First-principles data

Crystal & Space group & System & experimental value & Functional & V/N [Å³ per atom] \\
\hline
Sn2P2S6 & C2/m & - & Sn2P2S6 (P21/c): volume 22.66 Å³/atom (diffraction) & r²SCAN+rVV10 & 25 \\
Pb2Ni3O8 & C2/m & - & - & r²SCAN+U & 13 \\
FeCu3Cl6 & No. 148 & - & - & r²SCAN+rVV10 & 19 \\
IrGaO4 & No. 65 & NSP calculation & - & DFT (r2SCAN) & 10 \\
CaCo2P2 & I4/mmm & no spin & - & DFT (r2SCAN) & 14 \\
Pd2NaB2 & No. 70 & - & - & DFT-PBE & 15 \\
PtCuAsS3 & No. 4 & - & - & DFT (r2SCAN) & 17 \\
InBiS3 & No. 62 & - & - & rev-vdW-DF2 & 24 \\
MgCu3Br5 & No. 1 & - & - & r²SCAN+rVV10 & 25 \\
Mg3Br4Cl2 & No. 12 & - & - & r²SCAN+rVV10 & 25 \\
RuBa2Po6 & No. 225 & - & - & r²SCAN+rVV10 & 34 \\
CsSbF6 & Fm-3m & - & CsSbF6 (R-3): volume 18.62 Å³/atom (diffraction) & hybrid DFT (HSE06) & 30 \\
WS2 & No. 160 & - & WS2 (P63/mmc): volume 17.68 Å³/atom (diffraction) & DFT-PBE & 22 \\
NaCuZrS3 & Cmcm & - & - & DFT-PBE & 20 \\
Au3EuNaP2 & No. 166 & - & - & DFT (r2SCAN) & 24 \\
KCsSe & No. 62 & - & - & r²SCAN+rVV10 & 38 \\